At the r2SCAN meta-GGA level, epsilon-niobium nitride shows a volume of 10.7 Å³/atom. As measured, NbN (Fm-3m) has a volume of 10.47 Å³/atom (diffraction).
According to DFT (PBEsol), LaWO3N (Cc) (compare: mixture) has a volume in PBEsol of 14.02 Å³ per atom and a formation energy in PBEsol of -2.362 eV per atom.
At the r2SCAN+rVV10 level, La4BiO4Br (C2/m, No. 12) shows a magnetic moment of 0.00 μB/atom.
According to DFT (PBE), Na2H(OH) (Pma2, No. 28) has a bulk modulus of 17 GPa.
According to r2SCAN meta-GGA, Li3AgF5 (R-3c) has a formation energy of -2.33 eV/atom.
According to r2SCAN meta-GGA, Cu2ZnO4 (Fd-3m, No. 227) has a volume of 10.1 Å³/atom.
At the r2SCAN+U+rVV10 level, Rb2NiFeCl6 (P4/mmm, No. 123) shows a computed least direct gap of 2.18 eV.
At the r2SCAN meta-GGA level, NaMoSi2O6 (I4/m, No. 87) shows a volume of 13.4 Å³/atom.
According to HSE06 hybrid DFT, lead fluoride (PbF2) (P4/nmm, No. 129) has a volume of 15.9 Å³/atom. When PbF2 (Fm-3m) is measured, the volume is 17.38 Å³/atom (diffraction).
According to r2SCAN+rVV10, AgGaP2S6 (P2/c, No. 13) has a density of 3.47 g/cm³, an energy above competing phases of 20 meV/atom and a cohesive energy of 3.57 eV/atom.
At the r2SCAN+rVV10 level, NaTaN2 (R-3m, No. 166) shows a magnetic moment of 0.00 μB/atom.
At the r2SCAN meta-GGA level, Ta6BP2 (P-62m, No. 189) shows a magnetic moment of 0.00 μB/atom.
According to r2SCAN meta-GGA, SrPdF4 (I4/mcm) has a shear modulus of 24 GPa and a Young's modulus of 65 GPa.
According to r2SCAN meta-GGA, LiCaFeF6 (P42nm, No. 102) has a computed least direct gap of 3.97 eV.
At the r2SCAN+rVV10 level, molybdenum trioxide (MoO3) (P63/m, No. 176) shows a bulk modulus of 44 GPa.
According to r2SCAN meta-GGA, V3AsCl3 (R-3m) has a magnetic moment of 0.00 μB/atom.
At the r2SCAN+U level, NaCo2F8 (P-1, No. 2) (remark: the magnetic order is undecided) shows a magnetic moment of 0.45 μB/atom.
At the r2SCAN meta-GGA level, PbBi2TiO6 (P21, No. 4) shows a magnetic moment of 0.00 μB/atom.
According to r2SCAN meta-GGA, BaSrF4 (I41/amd, No. 141) has a volume of 17.9 Å³/atom.
At the r2SCAN meta-GGA level, ZrTiZn2 (Fm-3m, No. 225) shows a density of 6.66 g/cm³, a cohesive energy of 3.59 eV/atom and a states at Fermi level of 0.20 per eV per atom.
At the r2SCAN+rVV10 level, Pb2GeSiO6 (R3, No. 146) shows a magnetic moment of 0.00 μB/atom.
At the r2SCAN meta-GGA level, Cs5Rb2Ni2F11 (I4mm, No. 107) shows a formation energy of -2.74 eV/atom.
At the r2SCAN+rVV10 level, Tl2HgSiTe4 (I-42m) shows a formation energy of -0.26 eV/atom.
At the r2SCAN meta-GGA level, BaCuFeS3 (C2/m, No. 12) shows a magnetic moment of 0.00 μB/atom.